DFT results

RPBE predicts that NaCl-type potassium hydride has a heat of formation of -0.15 eV atom⁻¹. As measured, it has a formation enthalpy of -58 kJ/mol, or -0.301 eV/atom (298 K, calorimetry). SCAN gives B2 ruthenium aluminide in #221 an atomic volume of 13.1 A^3/atom. As measured, it has a volume of 13.39 Å³/atom (diffraction). RPBE predicts that perovskite KZnF3 in Pm-3m (remark: of the electrons alone, at long wavelengths) has a refractive index n of 1.52 and an optical birefringence of 0.000. Experiment gives it a refractive index of 1.53 (at 589 nm). r2SCANh predicts that lithium trihydrogen selenite in #7 (structure relaxed at the r²SCAN level) has a calculated VBM–CBM gap of 5.63 eV. Measurements on Li(H2SeO3)(HSeO3) (Pc) find an optical gap of 4.9 eV (single crystal, 298 K, approximate value, optical absorption edge). BLYP predicts that kesterite-type copper zinc germanium sulfide has a unit cell dimension a of 5.479 angstrom and a unit-cell edge length c of 10.866 angstrom. Experiment gives Cu2ZnGeS4 (I-4) a = 5.342, c = 10.51 Å (X-ray diffraction). optB88-vdW predicts that diiron arsenide in #129 (remark: in its own antiferromagnetic order) has a magnetic moment per atom of 0.00 Bohr magnetons per atom. r2SCAN+D4 predicts that antifluorite Li2Se in Fm-3m has a calculated VBM–CBM gap of 3.47 eV. B3LYP predicts that orthorhombic silver chromate has a calculated minimum vertical gap between the valence and conduction bands of 3.28 eV. r²SCAN predicts that romarchite (tin monoxide) has a heat of formation of -1.36 eV atom⁻¹. Measurements on it find a formation enthalpy of -280.7 kJ/mol, or -1.455 eV/atom (298 K). LAK predicts that L12 FePd3 in Pm-3m has a magnetic moment per atom of 1.10 Bohr magnetons per atom. In the lab, FePd3 (Pm-3m) shows a saturation moment per atom of 1 μB (Cu3Au type, approximate value). BLYP gives matlockite-type barium chloride fluoride a unit cell dimension a of 4.497 angstrom and a unit-cell edge length c of 7.459 angstrom. In the lab, it shows a = 4.394, c = 7.225 Å (diffraction). RPA predicts that orthorhombic yttrium fluoride in #62 (structure relaxed at the r²SCAN level) has an E_coh of 6.02 eV atom⁻¹. Experiment gives it a cohesive energy of 6.14 eV per atom (heats of formation). SCAN gives CrB-type HfPt an atomic volume of 18.2 A^3/atom. When HfPt (Pm-3m) is measured, the volume is 16.85 Å³/atom (diffraction). optB88-vdW predicts that CoP3 in Im-3 has a shear modulus of a randomly oriented polycrystal of 117 GPa, a polycrystalline elastic modulus E of 275 GPa, an isotropic Poisson's ratio of 0.181, a single-crystal elastic constant C11 of 311 GPa, a single-crystal elastic constant C12 of 60.1 GPa and a single-crystal elastic constant C13 of 60.1 GPa. LAK gives rutile nickel(II) fluoride in #136 an atomic volume of 11.3 A^3/atom. When it is measured, the volume is 11.11 Å³/atom (diffraction). revPBE+D3 gives beta-palladium hydride a single-crystal elastic constant C33 of 246 GPa, a single-crystal elastic constant C44 of 73.0 GPa and a single-crystal elastic constant C66 of 73.0 GPa. r2SCAN+rVV10 with independent particles and HSE06's gap, where absorption reaches 1 per μm predicts that cesium tellurium iodide in #225 (geometry optimized at the r²SCAN+rVV10 level) (remark: by direct transitions alone, 0.36 eV above the indirect gap) has a calculated opt. band gap of 2.13 eV. When it is measured, the optical gap is 1.59 eV (UV-vis reflectance). r2SCAN+D4 gives α-cesium chloride a highest Γ-point phonon frequency including LO-TO splitting of 159 1/cm and a longitudinal optical phonon frequency at the Γ point of 159 1/cm. Measurements on it find a zone-centre LO phonon of 165 cm⁻¹ (CsCl type, infrared reflectivity oscillator fit). RPA gives wurtzite GaN in P63mc (on the r2SCAN structure) a heat of formation of -0.64 eV atom⁻¹. Experimentally, it has a formation enthalpy of -130 kJ/mol, or -0.67 eV per atom (a quantity whose measured values have been debated). HSE gives empressite (AgTe) (geometry optimized at the r²SCAN+rVV10 level) a calculated VBM–CBM gap of 0.84 eV. In experiments on AgTe (Pnma), the band gap is 0.73 eV (orthorhombic). r2SCAN0 predicts that fcc Ir in Fm-3m has a shear modulus of a randomly oriented polycrystal of 284 GPa, a polycrystalline elastic modulus E of 695 GPa, an isotropic Poisson's ratio of 0.223, a single-crystal elastic constant C11 of 718 GPa, a single-crystal elastic constant C12 of 269 GPa and a single-crystal elastic constant C13 of 269 GPa. In experiments on it, the shear modulus is 210 GPa (fcc), the Young's modulus is 524 GPa (fcc), the Poisson's ratio is 0.26 (fcc, 293 K), the C11 is 600 GPa (fcc, single crystal, 298 K) and the C12 is 242 GPa (single crystal, 300 K). r2SCAN+D3 predicts that ZnIn2Te4 in I-4 has a heat of formation of -0.48 eV atom⁻¹. rVV10 gives layered monoclinic germanium disulfide a calculated VBM–CBM gap of 1.99 eV. Experiment gives GeS2 (amorphous) an optical gap of 3.07 eV (298 K, Tauc gap). HSE06+D3 predicts that L12 AlZr3 has a shear modulus of a randomly oriented polycrystal of 71.3 GPa, a polycrystalline elastic modulus E of 177 GPa, an isotropic Poisson's ratio of 0.241, a single-crystal elastic constant C11 of 178 GPa, a single-crystal elastic constant C12 of 82.1 GPa and a single-crystal elastic constant C13 of 82.1 GPa. Experiment gives AlZr3 (Pm-3m) a Young's modulus of 135 GPa (L1_2).